{"formula": "Cl₄In₂RbTl", "sg": "P2/m, #10", "xc": "hybrid DFT (HSE06)", "lattice parameter along the a axis [Å]": 7.989, "lattice parameter b [Å]": 4.619, "lattice parameter c [Å]": 7.992}
{"formula": "Mo2S3Se", "sg": "R3m", "xc": "HSEsol", "calculated maximum gap around the Fermi energy [eV]": 0.602, "calculated energy of the lowest unoccupied state relative to the highest occupied state [eV]": 0.602, "experimental value": "Mo2S3Se (alloy, P63/mmc): optical gap 1.79 eV (1 layer, photoluminescence)"}
{"formula": "Al₈CuRu₃", "sg": "Immm, #71", "case": "(010)-oriented surface, 8.3 Å thin film", "xc": "hybrid DFT (HSE06)", "remark": "doubtful: it includes the strain energy of another functional's geometry", "surface energy σ [J/m²]": 1.7}
{"formula": "Mn₂SbTi", "sg": "Fm3̄m, #225", "case": "(110)-oriented surface, 8.5 Å thin film", "xc": "BEEF-vdW", "remark": "doubtful", "E_vac − EF [eV]": 4.4}
{"formula": "GaIn₃N₆Sc₂", "sg": "Cm, #8", "case": "As on the N site (site 6 of 6), 1 of 24 replaced", "xc": "hybrid DFT (HSE06)", "remark": "doubtful: it includes the strain energy of another functional's geometry", "substitution energy E_sub [eV]": 3.9}
{"formula": "AlInSi₂Sr₃", "sg": "Imm2, #44", "case": "(010)-oriented surface, 9.5 Å thin film", "xc": "PET-MAD-S 1.6 (machine-learned potential)", "surface energy σ [J/m²]": 0.9}
{"formula": "Mg2Pd3Cu3", "sg": "Pmmm", "case": "neutral Cu vacancy (next to 4 Cu, 4 Mg and 4 Pd), 32-atom cell", "xc": "DFT (r2SCAN)", "mean outward displacement of first-shell atoms from the defect site [Å]": -0.013, "maximum change in position of a host atom [Å]": 0.141}
{"formula": "PPt₅Sn", "sg": "P4/mmm, #123", "case": "neutral Pt vacancy (12-fold site), simulation box of 28 atoms", "xc": "r2SCAN+SOC", "density of electronic states g(E) within roughly 0.4 eV on either side of the Fermi level [states/eV per atom]": 0.326}
{"formula": "CrFeNbTa", "sg": "P4mm, #99", "xc": "hybrid DFT (HSE06)", "calculated Eg [eV]": 0.0}
{"formula": "AgAuBaMg", "sg": "R3m, #160", "case": "(112̄0)-oriented surface, 9.5 Å thin film", "xc": "hybrid DFT (HSE06)", "remark": "doubtful: it includes the strain energy of another functional's geometry", "surface energy σ [J/m²]": 0.6}
{"formula": "Au₂Nb", "sg": "Cmcm, #63", "case": "(001)-oriented surface, 4.8 Å thin film", "xc": "hybrid DFT (HSE06)", "calculated Eg [eV]": 0.0}
{"formula": "Sc2Pd5Al", "sg": "Pbam", "case": "W substituting for Sc, 1 in 8", "xc": "r2SCAN+SOC", "density of electronic states g(E) within roughly 0.4 eV on either side of the Fermi level [states/eV per atom]": 0.619}
{"formula": "tetragonal scheelite BiVO4", "sg": "I41/a", "case": "Zr substituting for V, 1 in 4", "xc": "DFT (r2SCAN)", "substitution energy E_sub [eV]": -0.5}
{"formula": "Cr₂Mo", "sg": "Fd3̄m, #227", "case": "Co on the Cr site, 1 of 16 replaced", "xc": "r2SCAN-L", "density of electronic states g(E) within roughly 0.4 eV on either side of the Fermi level [states/eV per atom]": 1.337}
{"formula": "C₂HfSi", "sg": "P6₃mc, #186", "xc": "DFT (PBEsol)", "calculated maximum gap around the Fermi energy [eV]": 0.885, "calculated energy of the lowest unoccupied state relative to the highest occupied state [eV]": 0.885}
{"formula": "GeHfV", "sg": "P4/nmm, #129", "case": "(001)-oriented surface, 7.2 Å thin film", "xc": "DFT (r2SCAN)", "avg. NN distance rNN [Å]": 2.616, "film thickness (nucleus to nucleus) [Å]": 4.833, "minimum nearest-neighbour distance [Å]": 2.588}
{"formula": "BrFeO₃Sr₂", "sg": "P4/nmm, #129", "xc": "rev-vdW-DF2", "density of electronic states g(E) within roughly 0.4 eV on either side of the Fermi level [states/eV per atom]": 0.402, "largest on-site spin moment [μ_B]": 3.419}
{"formula": "pyrite PdN2", "sg": "Pa-3", "case": "(110) surface, 3.4 Å film", "xc": "DFT-LDA", "remark": "doubtful: it includes the strain energy of another functional's geometry", "surface energy σ [J/m²]": 0.6}
{"formula": "HI₂Y", "sg": "R3m, #160", "xc": "mBEEF", "remark": "doubtful", "conduction-band effective mass [m0]": 0.94}
{"formula": "Al₄CoRu₅TiW", "sg": "Pmm2, #25", "xc": "DFT (r2SCAN)", "ρ [g/cc]": 9.238, "avg. NN distance rNN [Å]": 2.559, "lattice parameter along the a axis [Å]": 3.031, "lattice parameter b [Å]": 4.246, "lattice parameter c [Å]": 12.62, "mean nearest-neighbour (NN) distance of ruthenium for a coordination number of 8 [Å]": 2.606}
{"formula": "Se₃YZr", "sg": "P1̄, #2", "case": "neutral Y vacancy, simulation box of 30 atoms", "xc": "DFT (r2SCAN)", "mean outward displacement of first-shell atoms from the defect site [Å]": 0.026, "maximum change in position of a host atom [Å]": 0.309}
{"formula": "Cl₄HgK₂", "sg": "C2/m, #12", "case": "(010)-oriented surface, 10.4 Å thin film", "xc": "DFT (PBEsol)", "calculated Eg^dir [eV]": 2.918}
{"formula": "AsTeY", "sg": "Pnma, #62", "xc": "DFT (r2SCAN)", "lattice parameter along the a axis [Å]": 18.43, "lattice parameter b [Å]": 4.054, "lattice parameter c [Å]": 4.125}
{"formula": "Pd₅Se₈", "sg": "I4̄m2, #119", "case": "neutral Se self-interstitial, simulation box of 26 atoms", "xc": "DFT (PBEsol)", "density of electronic states g(E) within roughly 0.4 eV on either side of the Fermi level [states/eV per atom]": 0.440}
{"formula": "Ag₁₂Al₅Ga", "sg": "P6̄2m, #189", "xc": "r2SCAN+rVV10", "cell volume per atom [Å3/atom]": 16}
{"formula": "N₂Nb₃", "sg": "R3̄c, #167", "case": "neutral Nb vacancy, simulation box of 40 atoms", "xc": "HSE12s", "density of electronic states g(E) within roughly 0.4 eV on either side of the Fermi level [states/eV per atom]": 0.303}
{"formula": "MoN", "sg": "P63/mmc", "case": "Au substituting for Mo (site 2 of 2), 1 in 16", "xc": "DFT (r2SCAN)", "lattice parameter along the a axis [Å]": 2.868, "lattice parameter c [Å]": 11.45, "average of the 6 shortest interatomic distances from the doping site [Å]": 2.375, "relative change in mean atomic volume [%]": 2.080}
{"formula": "ordered MoSe₀.₅Te₁.₅", "sg": "P2/m, #10", "case": "two-dimensional (2D) nanosheet, number of layers: 4", "xc": "DFT-LDA", "conduction band minimum below the vacuum level [eV]": 4.4}
{"formula": "ordered WS₁.₅Te₀.₅", "sg": "P2/m, #10", "case": "two-dimensional (2D) nanosheet, number of layers: 3", "xc": "r2SCAN+D3(BJ)", "orientationally averaged effective hole mass (harmonic average) [m0]": 0.717}
{"formula": "CaCsF₂H", "sg": "P4/mmm, #123", "case": "Sr on the Cs site, 1 of 8 replaced", "xc": "DFT (PBEsol)", "remark": "doubtful: the moment doesn't fit the electron count, so bands are partly filled on this k-mesh", "total magnetization of the cell [μ_B]": 0.844, "largest on-site spin moment [μ_B]": 0.047}
{"formula": "Ge₂Nb₅Ti", "sg": "Amm2, #38", "xc": "DFT (r2SCAN)", "formation energy from the elements [eV/atom]": -0.3}
{"formula": "AuPt₂Sn₄", "sg": "R3̄m, #166", "case": "(0001)-oriented surface, 9.2 Å thin film", "xc": "DFT (r2SCAN)", "surface energy σ [J/m²]": 0.9}